Computed values

HSE06 run on Ca2H3Br (P-3m1, No. 164) finished: theoretical least direct gap = 2.84 eV
r²SCAN+U run on Sr2NiO3 (Immm, No. 71) finished: net magnetic moment = 0.00 μB per atom
r²SCAN+D4 run on orthorhombic GeS (Pnma, No. 62) finished: volume = 21.3 Å³ per atom [lab value: volume 20.48 Å³/atom (diffraction)]
Our DFT code (PBEsol) run on Si: the Si(001) surface with 1 C and 2 O added, structure 8f7f2d finished: energy from the start = -0.26 eV
r2SCAN run on bridgmanite (MgSiO3) (Pnma, No. 62) finished: net magnetic moment = 0.00 μB per atom
r2SCAN run on NiCuSb2 (P-3m1, No. 164) finished: density = 8.31 g/cm³, energy above competing phases = 14 meV/atom, cohesive energy = 3.54 eV/atom, states at Fermi level = 0.35 per eV per atom
r²SCAN+rVV10 run on NaB2O2N (Fmm2, No. 42) finished: net magnetic moment = 0.00 μB per atom
r2SCAN run on AlN: AlN with 1 C, 1 Sc and 3 H added, and 1 Al removed, structure c5de2c finished: energy from the start = -3.96 eV
r2SCAN run on RbPd2P2 (P4/mmm, No. 123) finished: volume = 22.8 Å³ per atom
r²SCAN+rVV10 run on BeGa2As2I2 (P-42_1m, No. 113) finished: formation energy = -0.48 eV per atom
r2SCAN run on ZnBe2O3 (Cmc21) finished: volume = 8.3 Å³ per atom
r²SCAN+U, scaled to measurement run on RbInW2O8 (P-3m1) finished: energy of Mn⁴⁺'s ²E line from r2SCAN+U = 1.73 eV
r2SCAN run on Y2GaBr (P-3m1, No. 164) finished: density = 4.93 g/cm³, cohesive energy = 3.97 eV/atom, states at Fermi level = 0.517 per eV per atom
HSE06 defect energies in mass-action equilibrium run on GaSe (P doping 10^18.65/cm³, O doping 10^16/cm³, growth temp. 400°C, anion share 1) finished: log10 of the holes per cm³ = 16.25, log10 of the compensating charge per cm³ = 12.71
vdW-DF3-opt2 run on Ac2BiBr2 (R-3m, No. 166) finished: density = 7.22 g/cm³, energy above competing phases = 80 meV/atom, states at Fermi level = 0.38 per eV per atom
r²SCAN+rVV10 run on ordered chalcopyrite ZnSnP2 finished: formation energy = -0.26 eV per atom [lab value: formation enthalpy -86.6 kJ/mol, or -0.224 eV/atom]
Our DFT code (r²SCAN) run on 10^20.4 cm⁻³ Zn-doped CuGaS2 from growth at 900 °C, Cu share 1 and anion share 1 finished: supersaturation = -0.240 eV
r²SCAN+rVV10 run on Li13Ta4O16F (I4/m, No. 87) finished: net magnetic moment = 0.00 μB per atom
r2SCAN run on Ba2CrO5 (C2/m) finished: density = 4.65 g/cm³, energy above competing phases = 8 meV/atom, cohesive energy = 5.34 eV/atom
r²SCAN+rVV10 run on half-Heusler TiNiSb finished: net magnetic moment = 0.00 μB per atom
HSE06+D3 run on SnI2 (P-3m1) finished: theoretical least direct gap = 2.18 eV, density = 5.33 g/cm³, energy above competing phases = -193 meV/atom [lab value: SnI2 (layered 2H-PbI2 type (1T) monolayer, P-3m1): band gap 2.94 eV (monolayer, film, scanning tunnelling spectroscopy); SnI2 (monoclinic, C2/m): density 5.21 g/cm³]
PBEsol barriers and modes in the five-frequency model run on solute Sb in host Cu (T = 360 °C, −0.5 GPa applied) (remark: positive pressure is hydrostatic tension) finished: log10 of the solute's D in cm²/s = -15.89
r2SCAN run on (211)-oriented cubic ReO3 surface finished: work function = 5.84 eV [lab value: ReO3 (Pm-3m): work function 6.75 eV (film, polycrystalline)]
VASP (PBE) run on TaC on 2.5 nm HfO2 and 0.5 nm SiO2, oxygen plane with 3 N, contact plane with 4 V finished: threshold voltage = 0.184 V, log10 of the gate leakage = -5.34 A/cm², effective work function = 4.39 eV